Simulation summary

At the EAM (force field) level, PtPd₂Cu in P4/mmm shows a volume of 13.9 Å³ per atom. At the GGA-PBEsol level, IrCr₂PO₈ in Cmmm shows a volume of 9.2 Å³ per atom. At the GFN1-xTB (tight binding) level, Al5B2P2As5 in R3m shows a volume of 19.0 Å³ per atom. According to r²SCAN, NiAs-type PtSn has a volume of 20.3 Å³ per atom. In the lab, PtSn (P63/mmc) shows a volume of 19.91 Å³/atom (diffraction). At the rev-vdW-DF2 level, FeCl₂F₆ in R3̄ (under 3 GPa pressure) shows a volume of 13.3 Å³ per atom. At the Stillinger-Weber (force field) level, Cd₂Hg₄Se₃S₃ in P1 ((010) biaxial strain, ε = -1%) shows a volume of 26.1 Å³ per atom. At the HSE level, MgHg2S3 in Cc shows a volume of 24.8 Å³ per atom. According to GGA-PBEsol, RbCdCO₃F in P6̄m2 has a volume of 14.6 Å³ per atom. As measured, RbCdCO3F (P-6c2) has a volume of 15.23 Å³/atom (293 K, diffraction).